PET-MAD-S 1.6 (machine-learned potential) predicts that ordered Cd0.25Zn0.75S0.75Te0.25 (P3m1) (-0.75% strain applied along the [1-100] axis) (remark: without LO-TO splitting) has a highest optical phonon frequency at Γ of 333 cm⁻¹.
PBEsol predicts that sodium potassium titanium sulfide (NaK3TiS4) (P-43m) (at the lattice parameters of NaAg3TiS4) (remark: without LO-TO splitting) has a highest optical phonon frequency at Γ of 472 cm⁻¹.
PET-MAD-S 1.6 (machine-learned potential) predicts that NaAgSe (P63/mmc) (remark: without LO-TO splitting) has a highest optical phonon frequency at Γ of 181 cm⁻¹.
PBEsol predicts that cesium gallium cadmium bromide (CsGaCdBr6) (P312) (at the lattice parameters of CsScCdBr6) (remark: without LO-TO splitting) has a highest optical phonon frequency at Γ of 195 cm⁻¹.
r2SCAN gives InCuHgSiS4 (I-4) (at the lattice parameters of AgCuHgSiS4) (remark: without LO-TO splitting) a highest optical phonon frequency at Γ of 528 cm⁻¹.
PBEsol gives scandium yttrium selenide (ScYSe3) (P21/m) (remark: without LO-TO splitting) a highest optical phonon frequency at Γ of 290 cm⁻¹.
rev-vdW-DF2 predicts that rhombohedral graphite (C) (R-3m) (at 4.5 GPa) (remark: doubtful: the k-mesh, or the interpolation on it, may be too coarse; without LO-TO splitting) has a highest optical phonon frequency at Γ of 1572 cm⁻¹. In the lab, C (diamond, Fd-3m) at ambient pressure shows a highest zone-centre phonon of 1332 cm⁻¹ (single crystal, Raman).
r2SCAN gives indium scandium oxide (InSc3O6) (R-3) (remark: without LO-TO splitting) a highest optical phonon frequency at Γ of 641 cm⁻¹.
PBEsol predicts that ZrRu4Al3 (P4/mmm) (remark: without LO-TO splitting) has a highest optical phonon frequency at Γ of 350 cm⁻¹.
PET-OMAD-S (machine-learned potential) predicts that Si5C4Ge (Cm) (remark: without LO-TO splitting) has a highest optical phonon frequency at Γ of 807 cm⁻¹.
SevenNet-l3i5 (machine-learned potential) gives Rb5CuO2Te (P4/mmm) (remark: without LO-TO splitting) a highest optical phonon frequency at Γ of 609 cm⁻¹.
HSE06 gives the Mn-Co-In compound Mn2CoIn (F-43m) (remark: not the ground state; without LO-TO splitting) a highest optical phonon frequency at Γ of 214 cm⁻¹.
SevenNet-l3i5 (machine-learned potential) gives ZnCuSi (F-43m) (remark: without LO-TO splitting) a highest optical phonon frequency at Γ of 282 cm⁻¹.
PET-OMAD-S (machine-learned potential) predicts that calcium zinc telluride (CaZn4Te5) (I-4m2) (remark: without LO-TO splitting) has a highest optical phonon frequency at Γ of 245 cm⁻¹.
HSE06+D3 predicts that ordered BiSeI0.5Br0.5 (Pm) (+2.4% strain applied along the [001] axis) (remark: without LO-TO splitting) has a highest optical phonon frequency at Γ of 182 cm⁻¹.
Stillinger-Weber (force field) gives CdHg4Te5 (I-4m2) (remark: without LO-TO splitting) a highest optical phonon frequency at Γ of 193 cm⁻¹. When Hg0.8Cd0.2Te (alloy, F-43m) is measured, the highest zone-centre phonon is 151.5 cm⁻¹ (film, 300 K, far-infrared reflectivity).
HSE06 predicts that Sb3GaN2As2 (Amm2) (remark: without LO-TO splitting) has a highest optical phonon frequency at Γ of 502 cm⁻¹.
PBEsol predicts that SrNi2Si2N (I4/mmm) (+2% uniaxial strain along [100]) (remark: without LO-TO splitting) has a highest optical phonon frequency at Γ of 946 cm⁻¹.
PBEsol predicts that ordered Sc0.25Ga0.25Al0.5N (Cmmm) (remark: without LO-TO splitting) has a highest optical phonon frequency at Γ of 734 cm⁻¹.
SevenNet-0 (machine-learned potential) predicts that the Ni-Al compound Ni3Al (Fm-3m) (remark: without LO-TO splitting) has a highest optical phonon frequency at Γ of 306 cm⁻¹.
PBEsol gives Sr4Sn2TeSe5 (C2/m) (on the lattice of Ca4Sn2TeSe5) (remark: without LO-TO splitting) a highest optical phonon frequency at Γ of 197 cm⁻¹.
r2SCAN predicts that the Mg-Pd-Al compound Mg4PdAl (I422) (remark: without LO-TO splitting) has a highest optical phonon frequency at Γ of 332 cm⁻¹.
PET-OMat-S (machine-learned potential) predicts that Ru2N (R-3m) (at 8 GPa) (remark: without LO-TO splitting) has a highest optical phonon frequency at Γ of 410 cm⁻¹.
PBEsol gives half-Heusler NbRuSb (F-43m) (remark: without LO-TO splitting) a highest optical phonon frequency at Γ of 233 cm⁻¹.
PET-OMat-S (machine-learned potential) gives the Ir-Mn-Al compound Ir2MnAl (P4/mmm) (remark: without LO-TO splitting) a highest optical phonon frequency at Γ of 359 cm⁻¹.
r2SCAN predicts that Al7P3As3Sb (R3m) (remark: without LO-TO splitting) has a highest optical phonon frequency at Γ of 464 cm⁻¹.
LDA predicts that Sr6AsN (C2/m) (-3% strain applied along the [100] axis) (remark: without LO-TO splitting) has a highest optical phonon frequency at Γ of 335 cm⁻¹.
r2SCAN gives Ti6Al3C2N (Cm) (under biaxial strain of +2.4% in the (010) plane) (remark: without LO-TO splitting) a highest optical phonon frequency at Γ of 684 cm⁻¹.
PBEsol predicts that NaCdP (P4/nmm) (remark: without LO-TO splitting) has a highest optical phonon frequency at Γ of 276 cm⁻¹.
r2SCAN gives the Fe-Pt-Ni compound FePtNi (I4mm) (under biaxial strain of +1.6% in the (110) plane) (remark: without LO-TO splitting) a highest optical phonon frequency at Γ of 269 cm⁻¹.
PET-MAD-S 1.6 (machine-learned potential) gives nickel silicide (NiSi) (Pmmn) (under +3% shear between [010] and [100]) (remark: without LO-TO splitting) a highest optical phonon frequency at Γ of 427 cm⁻¹. As measured, NiSi (Pnma) has a highest zone-centre phonon of 398 cm⁻¹ (film, Raman scattering at room temperature).
PBEsol predicts that MgSiO3 (R32) (remark: without LO-TO splitting) has a highest optical phonon frequency at Γ of 816 cm⁻¹. As measured, MgSiO3 (R-3) has a highest zone-centre phonon of 802 cm⁻¹ (powder, 293 K, Raman spectroscopy).